At the HSE06 level, HfZrW₂C₂N₂ in C2/m, no. 12 shows a theoretical band gap Eg of 0.00 eV. At the rSCAN level, LaSb in P6₃/mmc, no. 194 (remark: doubtful: the gap is so narrow that the bands may be crossed or inverted) shows a theoretical band gap Eg of 0.13 eV. In the lab, LaSb (NaCl type, Fm-3m) shows a band gap of 0 eV (a metal, no gap). At the PBE0 level, Hg₃ZnS₂Te₂ in P3m1, no. 156 (remark: doubtful: the run may have ended in a false, metastable or unconverged electronic or spin state) shows a theoretical band gap Eg of 0.60 eV. At the HSE06+D3 level, naphthalene (C₁₀H₈) (at 1.5 GPa) shows a theoretical band gap Eg of 3.83 eV. In the lab, C10H8 (P21/c) at ambient pressure shows a band gap of 5.0 eV (lower end of the quoted range of measured gaps). According to r²SCAN, Al2GeS in I-42d (at 6 GPa) has a theoretical band gap Eg of 1.32 eV. According to GAM, In₇NSb₆ in R3m, no. 160 has a theoretical band gap Eg of 0.00 eV. At the PBEsol+D3(BJ) level, CO₂ in Pbcn, no. 60 shows a theoretical band gap Eg of 6.60 eV. At the WC level, BaZrP₂ in R-3m, no. 166 shows a theoretical band gap Eg of 0.00 eV. At the GW (G₀W₀@HSE06) level, C₁₀H₆O₆ in C2/c, no. 15 (at 1 GPa) shows a theoretical band gap Eg of 4.92 eV. According to HSE06, YbH₄P₂ in I4₁/amd, no. 141 (remark: 4f levels left out) has a theoretical band gap Eg of 2.94 eV. At the r2SCAN0 level, Cu₂ZnSnS₄ in I-4, no. 82 (at 16 GPa) shows a theoretical band gap Eg of 2.80 eV. According to r²SCAN, GeSi₁₃ in Cm, no. 8 (at 1 GPa) has a theoretical band gap Eg of 0.75 eV.